DFT results

## In4 Nb1 (Im-3m)
DFT (r2SCAN) results
formation energy from the elements: -0.01 eV atom⁻¹

## O28 Si8 Sr1 Tc1 Y6 (P1)
DFT (r2SCAN) results
formation energy from the elements: -3.28 eV atom⁻¹

## P2 Ra2 S6 (P-1), ISPIN = 1
r²SCAN+rVV10 results
formation energy from the elements: -1.37 eV atom⁻¹

## Ga2 Pd2 Pr1 (P4/nmm)
DFT (r2SCAN) results
formation energy from the elements: -0.85 eV atom⁻¹

## S-phase MgCuAl2
DFT (r2SCAN) results
formation energy from the elements: -0.19 eV atom⁻¹
measured: formation enthalpy = -63.22 kJ/mol

## In3 La1 O9 Y2 (P63cm)
hybrid DFT (HSE06) results
formation energy from the elements: -2.65 eV atom⁻¹

## Ag5 Bi1 Cs12 Li1 Ta5 Te24 (F222)
DFT (r2SCAN) results
formation energy from the elements: -0.82 eV atom⁻¹

## Cs1 Si1 (I41/acd)
r²SCAN+rVV10 results
formation energy from the elements: -0.18 eV atom⁻¹

## Mg1 Nb2 O4 (Pm)
DFT (r2SCAN) results
formation energy from the elements: -2.73 eV atom⁻¹

## Cr1 Fe1 Li2 O4 (C2/m)
hybrid DFT (HSE06) results
formation energy from the elements: -2.12 eV atom⁻¹

## sphalerite ZnTe
r²SCAN+rVV10 results
formation energy from the elements: -0.53 eV atom⁻¹
measured: formation enthalpy = -119.2 kJ/mol, or -0.6177 eV/atom (experimental value from handbooks)

## Mo3SClF23 (P1)
optB86b-vdW results
formation energy from the elements: -2.33 eV atom⁻¹

## beta-Ga2Se3 (Cc)
DFT (r2SCAN) results
formation energy from the elements: -0.70 eV atom⁻¹
measured: Ga2Se3 (phase not stated): formation enthalpy = -406 kJ/mol (298 K, emf cell)

## Ga1 In1 Li2 Mg12 S16 (P4/mmm)
DFT (r2SCAN) results
formation energy from the elements: -1.52 eV atom⁻¹

## K1 La1 Mg4 N12 Zn12 (P312)
r²SCANh results
formation energy from the elements: -0.30 eV atom⁻¹

## Mg2 Se4 Sn1 (P2/m)
r²SCAN+rVV10 results
formation energy from the elements: -1.01 eV atom⁻¹